[DFT (LDA)] Bi1 Cd1 Ge1 P1 (I2_12_12_1): formation energy = 0.11 eV atom⁻¹
[DFT (LDA)] Ga4 Se1 Te3 (P3m1), shear strain of +0.75% between the [0001] and [11-20] directions (remark: doubtful: the gap is so narrow that the bands may be crossed or inverted): calculated smallest valence-to-conduction band gap at the same k-point = 0.245 eV
[PET-MAD-S 1.6 (machine-learned potential)] Ac2 Te6 Tl3 Y1 (C2/m): volume = 38.7 Å^3/atom
[DFT (r2SCAN)] Al2 S1 Se1 Te1 (Cc): formation energy = -0.92 eV atom⁻¹
[PBE0] In2 N4 Si1 Zn1 (I-42m): volume = 12.7 Å^3/atom
[DFT-PBEsol] Cu3Au-type NbIr3: EPC constant λ = 0.217, electron MFP at 300 K = 18.94 nm
[DFT (r2SCAN)] C1 N2 Nb2 W1 (Amm2), shear strain of +1.5% between the [010] and [001] directions: lowest zone-centre optic mode frequency (negative when imaginary) = 158.5 1/cm
[DFT-PBEsol] Fe6 In1 Si1 (P4/mmm): calculated electronic band gap = 0.00 eV
[HISS] Br4 Cu2 Zn1 (P-42m), at 1.5 GPa: lowest zone-centre optic mode frequency (negative when imaginary) = 47.24 1/cm
[hybrid DFT (HSE06)] Ta1 Ti1 W2 (C2/m): calculated electronic band gap = 0.00 eV
[DFT (r2SCAN)] Mo1 Nb2 Ti1 (Cmm2): D_calc = 8.032 g cm⁻³, mean distance to the closest neighbouring atom = 2.716 angstrom, lattice constant a = 3.242 angstrom, lattice parameter b = 4.662 angstrom, length of lattice vector c = 9.017 angstrom, Ti-site bond length averaged over the 14 nearest neighbours = 2.983 angstrom
[hybrid DFT (HSE06)] palmierite-type Sr3V2O8: formation energy = -2.96 eV atom⁻¹
[DFT (LDA)] cubic Cs2NaAlF6 (Fm-3m), (001)-plane biaxial strain: -1%: volume = 14.7 Å^3/atom; vs measured: unstrained Cs2NaAlF6 (R-3m): volume 16.46 Å³/atom (diffraction)
[PET-OMAD-S (machine-learned potential)] Sn2Be2SSe3 (P3m1) (remark: without LO-TO splitting): ω_max(Γ) = 507 1/cm
[hybrid DFT (HSE06)] Hf4 S5 Te3 (P3m1), using the Ti4S5Te3 cell parameters: calculated electronic band gap = 0.00 eV
[DFT (r2SCAN)] PdAuNiSn2 (P3m1), +0.5% biaxial strain in the (10-10) plane: volume = 18.4 Å^3/atom